Formula	Symmetry	Case	Method	Remark	Result	measured
tetragonal BaGa<sub>2</sub>GeZn	I-4m2, tetragonal	-	DFT-PBEsol	-	elastic constant C33 93.76 GPa; elastic constant C44 32.68 GPa; Drude plasma energy (mean over directions) 4.096 eV; Drude plasma energy (in the basal plane) 4.552 eV; Drude plasma energy (along c) 2.979 eV; resistivity times mean free path, ρλ (mean over directions) 19.82 10⁻¹⁶ Ω m²	-
monoclinic Mo<sub>2</sub>S<sub>8</sub>TiZr	Cm, monoclinic	-	HSE06+D3(BJ)	-	shear modulus (Hill average) 37.09 GPa; Young's modulus (Hill average) 91.95 GPa; highest zone-centre vibration of the computed cell 430.6 cm⁻¹; energy of mixing from TiMoS4 and ZrMoS4 in the Pm structure 7.822 meV/atom; Poisson's ratio (Hill average) 0.239	-
monoclinic Ga<sub>2</sub>MgSe<sub>2</sub>Te<sub>2</sub>	C2, monoclinic	-	DFT-r2SCAN	-	volume 29.1 Å³/atom	-
hexagonal BaAl<sub>2</sub>O<sub>4</sub> (barium monoaluminate)	P6<sub>3</sub>22, hexagonal	-	rigid-ion Morse (force field)	-	volume 14.8 Å³/atom	volume = 14.82 Å³/atom (diffraction)
RbPBr6	C2/m	on the lattice of RbPCl6	HSE12	doubtful	calculated band gap 1.54 eV	-
hexagonal AsBeNa	P-6m2, hexagonal	-	DFT-HSE06	-	calculated smallest direct gap 1.901 eV	-
In5AlAs2Sb4	P3m1	+2% biaxial strain in the (0001) plane	MACE-MPA-0 (machine-learned potential)	-	volume 33.7 Å³/atom	-
hexagonal NPdTi<sub>2</sub>	P6<sub>3</sub>/mmc, hexagonal	-	DFT-PBEsol	-	density of states within about 0.2 eV of the Fermi level 0.784 states/eV per atom; shear modulus (Hill average) 74.55 GPa; Young's modulus (Hill average) 199.4 GPa; elastic constant C11 321.8 GPa; elastic constant C12 160.8 GPa; elastic constant C13 123.9 GPa	-
orthorhombic B<sub>2</sub>LaOs<sub>2</sub>	Fddd, orthorhombic	-	DFT-PBEsol	-	phonon-limited resistivity at 300 K 42.6 μΩ cm	-
Ag2ZnPbSe4	I-4	-	PBE0-1/3	-	volume 27.0 Å³/atom	-
wurtzite boron phosphide	-	-	DFT-PBEsol	-	elastic constant C44 133.7 GPa; Poisson's ratio (Hill average) 0.135; longitudinal speed of sound in a polycrystal 11.37 km/s; transverse speed of sound in a polycrystal 7.388 km/s; elastic Debye temperature 1067 K	BP (F-43m): Poisson's ratio = 0.15 (polycrystal, derived from nanoindentation modulus and X-ray bulk modulus), Debye temperature = 982 K
rhombohedral BeMg<sub>3</sub>S<sub>3</sub>Se	R3m, rhombohedral	-	DFT-r2SCAN	-	energy of formation -1.40 eV/atom	-
orthorhombic AlBiIn<sub>4</sub>P<sub>4</sub>	Imm2, orthorhombic	-	DFT-HSE06	doubtful	calculated band gap 0.21 eV	-
FrRb$_{2}$I$_{3}$	P$\bar{3}$m1	-	DFT-PBEsol	-	highest zone-centre vibration of the computed cell 87.51 cm⁻¹	-
trigonal H<sub>6</sub>LiNa<sub>2</sub>Rh	P-3m1, trigonal	(0001) in-plane biaxial strain of -0.8%	AM05	-	calculated band gap 2.89 eV	-
tetragonal Cu<sub>4</sub>Te<sub>4</sub>Ti	I-42m, tetragonal	-	HLE17	-	calculated band gap 1.10 eV	-
hexagonal AgCu<sub>5</sub>	P-62m, hexagonal	with the lattice vectors of AgZn<sub>5</sub>	WC	-	calculated band gap 0.00 eV	-
monoclinic Ag<sub>2</sub>La<sub>2</sub>O<sub>5</sub>	C2/m, monoclinic	-4.5% equibiaxial strain in (100), other strain components zero	DFT-r2SCAN	-	mean distance to the nearest neighbour 2.107 Å; shortest distance from La to its first shell of neighbours 2.335 Å; longest distance from La to its first shell of neighbours 2.693 Å	-
TiAl2Si2	P-3m1	-	DFT (LDA)	-	volume 16.3 Å³/atom	-
Ge2Si	P-3m1	-	GFN1-xTB (tight binding)	-	volume 23.4 Å³/atom	-
Mo2WRu3Ni6	C2/m	-	vdW-DF	doubtful: it includes the strain energy of another functional's geometry	energy of mixing from WRuNi2 and MoRuNi2 in the P4/mmm structure -0.335 meV/atom	-
rhombohedral Al<sub>3</sub>Hf<sub>2</sub>W	R-3m, rhombohedral	ε_[0001] = +1.5%, uniaxial	DFT-r2SCAN	-	lowest optical phonon at the zone centre (negative if imaginary) 106.0 cm⁻¹	-
tetragonal MoNZr	P4/nmm, tetragonal	under 8 GPa pressure	DFT-r2SCAN	-	density of states within about 0.2 eV of the Fermi level 0.389 states/eV per atom	-
MgCu2SnTe4	I-4	-	DFT-PBEsol	-	energy of formation -0.26 eV/atom	-